DFT results

PBE predicts that SnGe$_{7}$ in I$\bar{4}$2m has a length of lattice vector a of 5.882 angstrom and a lattice parameter c of 11.73 angstrom.

PBEsol predicts that Pt$_{2}$NiTe$_{3}$ in C2/m has a length of lattice vector a of 17.17 angstrom, a lattice constant b of 3.935 angstrom, a lattice parameter c of 7.887 angstrom, a crystallographic density D$_{x}$ of 10.70 g/cm^3, a mean nearest-neighbour (NN) spacing of 2.543 angstrom and a β (conventional cell) of 104.3 degrees.

PBEsol predicts that T2-Mo$_{5}$B$_{2}$Si has a length of lattice vector a of 5.997 angstrom and a lattice parameter c of 11.02 angstrom. In the lab, Mo5B2Si (I4/mcm) shows a = 6.013, c = 11.032 Å (diffraction).

PBE+D3(BJ) predicts that Mo$_{4}$Se$_{7}$Te in P3m1 has a length of lattice vector a of 3.305 angstrom and a lattice parameter c of 25.69 angstrom.

rev-vdW-DF2 gives WMoO6 in Pm a length of lattice vector a of 3.842 angstrom, a lattice constant b of 3.740 angstrom, a lattice parameter c of 7.290 angstrom, a crystallographic density D$_{x}$ of 6.130 g/cm^3, a mean nearest-neighbour (NN) spacing of 1.788 angstrom and a β (conventional cell) of 103.6 degrees.

PBEsol predicts that 2H-copper aluminum oxide in P6$_{3}$/mmc has a length of lattice vector a of 2.857 angstrom and a lattice parameter c of 11.34 angstrom. In the lab, it shows a = 2.863, c = 11.314 Å (delafossite, 2H).

rev-vdW-DF2 gives VSeTe in P-3m1 a length of lattice vector a of 3.452 angstrom, a lattice parameter c of 13.24 angstrom, a crystallographic density D$_{x}$ of 6.259 g/cm^3, a mean nearest-neighbour (NN) spacing of 2.562 angstrom and a mean layer spacing of 6.621 angstrom.

PBEsol gives 4H-silicon carbide a length of lattice vector a of 3.080 angstrom, a lattice parameter c of 10.08 angstrom, a crystallographic density D$_{x}$ of 3.216 g/cm^3, a mean nearest-neighbour (NN) spacing of 1.886 angstrom and a smallest separation between two non-hydrogen atoms of 1.884 angstrom. In the lab, it shows a = 3.081, c = 10.085 Å (4H) and a density of 3.21 g/cm³ (mixed 4H and 6H, ceramic, sintered with 1.5 wt% C added, about 0.6 wt% O in powder).

PBE predicts that the Nb$_\text{Mo}$ defect in a sheet of MoS$_{2}$ (molybdenum disulfide) (1 of 12 replaced) has a length of lattice vector a of 3.204 angstrom, a z$_{max}$ − z$_{min}$ of the atomic positions of 3.139 angstrom, a mean dopant–neighbour distance over the 6 closest atoms of 2.460 angstrom and a per-atom area change ΔA/A$_{0}$ of 1.204 %.

PBE+D3(BJ) predicts that Cd substituting for In (site 2 of 4) in In4Se3S in P3m1 (1 in 16) has a length of lattice vector a of 4.024 angstrom, a lattice parameter c of 16.18 angstrom, a mean dopant–neighbour distance over the 4 closest atoms of 2.674 angstrom and a ΔV$_{atom}$/V$_{atom}$ of -0.557 %.

r2SCAN gives layered lithium cobalt oxide a length of lattice vector a of 2.809 angstrom and a lattice parameter c of 13.95 angstrom. When LiCoO2 (R-3m) is measured, a = 2.816, c = 14.053 Å (layered rhombohedral, hexagonal setting, powder XRD).

PBE predicts that the F$_\text{O}$ defect (site 2 of 4) in Lu$_{2}$TaNbO$_{8}$ in P2 (1 of 16 replaced) has a length of lattice vector a of 5.107 angstrom, a lattice constant b of 5.651 angstrom, a lattice parameter c of 5.282 angstrom, an average distance from the impurity site to its closest neighbour of 2.167 angstrom and a ΔV$_{atom}$/V$_{atom}$ of 3.326 %.

rVV10 gives graphite (C) in P63/mmc a length of lattice vector a of 2.470 angstrom, a lattice parameter c of 6.763 angstrom, a crystallographic density D$_{x}$ of 2.232 g/cm^3, a mean nearest-neighbour (NN) spacing of 1.426 angstrom and a mean layer spacing of 3.382 angstrom. As measured, it has a = 2.46, c = 6.69 Å (graphite, 293 K) and a density of 2.25 g/cm³ (hexagonal (graphite)).

PBEsol predicts that Ge substituting for Ga (next to 4 Sb) in Ga2AlAsSb2 in P21 (1 in 8) has a length of lattice vector a of 4.275 angstrom, a lattice constant b of 6.917 angstrom, a lattice parameter c of 11.14 angstrom, a mean dopant–neighbour distance over the 4 closest atoms of 2.672 angstrom and a ΔV$_{atom}$/V$_{atom}$ of 0.585 %.

PBEsol gives SrZn$_{2}$P$_{2}$ in P$\bar{3}$m1 a length of lattice vector a of 4.048 angstrom and a lattice parameter c of 7.022 angstrom. In experiments on it, a = 4.1 Å (powder, Guinier X-ray diffraction).

PBE gives the Sb$_\text{Te}$ defect in orthorhombic iron ditelluride (1 of 16 replaced) a length of lattice vector a of 5.289 angstrom, a lattice constant b of 6.255 angstrom, a lattice parameter c of 3.853 angstrom, a mean dopant–neighbour distance over the 3 closest atoms of 2.583 angstrom and a ΔV$_{atom}$/V$_{atom}$ of -0.384 %.

r2SCAN predicts that the F$_\text{O}$ defect (site 1 of 2) in NaO (sodium peroxide) in P31m (1 of 18 replaced) has a length of lattice vector a of 6.100 angstrom, a lattice parameter c of 4.524 angstrom, an average distance from the impurity site to its closest neighbour of 2.274 angstrom and a ΔV$_{atom}$/V$_{atom}$ of 0.773 %.

PBE gives FePt2Ni in P4/mmm a length of lattice vector a of 2.720 angstrom, a lattice parameter c of 7.403 angstrom, a crystallographic density D$_{x}$ of 15.30 g/cm^3, a mean nearest-neighbour (NN) spacing of 2.668 angstrom and a closest atom–atom distance of 2.667 angstrom. Experimentally, it has a = 3.871, c = 3.635 Å (ferronickelplatinum) and a density of 15.39 g/cm³ (ferronickelplatinum, calculated from X-ray cell).

PBEsol predicts that ZrHfSe4 in I-4m2 has a length of lattice vector a of 5.271 angstrom, a lattice parameter c of 10.92 angstrom, a crystallographic density D$_{x}$ of 6.409 g/cm^3, a mean nearest-neighbour (NN) spacing of 2.631 angstrom and a closest atom–atom distance of 2.625 angstrom.

PBEsol gives NbTiO$_{4}$ in P4/mmm a length of lattice vector a of 3.445 angstrom, a lattice parameter c of 4.869 angstrom, a crystallographic density D$_{x}$ of 5.883 g/cm^3, a mean nearest-neighbour (NN) spacing of 2.108 angstrom and an average nearest-neighbor distance around Ti (CN = 8) of 2.107 angstrom.

rVV10 gives AlBP$_{2}$ in P$\bar{6}$m2 a length of lattice vector a of 3.653 angstrom, a lattice parameter c of 7.535 angstrom, a crystallographic density D$_{x}$ of 1.902 g/cm^3, a mean nearest-neighbour (NN) spacing of 2.109 angstrom and an average nearest-neighbor distance around P (CN = 3) of 2.109 angstrom.

PBEsol gives Zr2NbCN2 in Cm a length of lattice vector a of 10.58 angstrom, a lattice constant b of 5.992 angstrom, a lattice parameter c of 5.495 angstrom, a crystallographic density D$_{x}$ of 6.975 g/cm^3, a mean nearest-neighbour (NN) spacing of 2.167 angstrom and a β (conventional cell) of 120.5 degrees.

PBE predicts that CdZnO$_{2}$ in R3m has a length of lattice vector a of 3.427 angstrom and a lattice parameter c of 17.23 angstrom.

r2SCAN gives the Al$_\text{Cd}$ defect (site 1 of 5) in Cd$_{5}$HgS$_{6}$ in Pm (1 of 10 replaced) a length of lattice vector a of 7.221 angstrom, a lattice constant b of 4.151 angstrom, a lattice parameter c of 10.15 angstrom, a mean dopant–neighbour distance over the 4 closest atoms of 2.293 angstrom and a ΔV$_{atom}$/V$_{atom}$ of -0.810 %.